First-principles data

1. Ca2Zn3Al in Cm: MACE-MPA-0 (machine-learned potential) bulk modulus 44 GPa
2. Ca3SiO in Imma: HISS theoretical widest gap near the Fermi level 0.812 eV, theoretical gap between filled and empty levels 0.812 eV; vs measured: band gap = 0.87 eV (powder, diffuse reflectance)
3. Ti$_2$V$_2$CN$_3$(11$\bar{2}$0) surface in R$\bar{3}$m, thickness t = 4.4 Å: LDA work function 4.25 eV
4. Co$_3$Ga(100) surface in I4/mmm, thickness t = 7.2 Å: r2SCAN density of states within about 0.2 eV of the Fermi level 0.505 states/eV per atom, spin polarisation near the Fermi level -34.37 %, largest spin moment on one atom 1.949 μB
5. TiTaCo$_4$Pt$_2$ in Pmm2, neutral Pt-on-Ta antisite, supercell size: 32 atoms, reference: pure elements: r2SCAN+rVV10 (remark: doubtful) formation energy 1.85 eV
6. Y$_2$LuScO$_6$ in P$\bar{6}$m2, neutral Y vacancy, 30-atom supercell: r2SCAN mean outward shift of the defect site's first shell of neighbours 1.295 Å, largest shift of a host atom 1.388 Å
7. Ni$_5$PtAl$_2$ in I4/mmm: PET-OMat-S (machine-learned potential) shear modulus (Hill average) 83.87 GPa, Young's modulus (Hill average) 219.3 GPa, energy of mixing from Ni3Al and Pt3Al in the Pm-3m structure -12.77 meV/atom, Poisson's ratio (Hill average) 0.307, longitudinal speed of sound in a polycrystal 5.661 km/s, transverse speed of sound in a polycrystal 2.987 km/s
8. Sc6AlN7 in C2/m: r2SCAN formation energy -2.03 eV/atom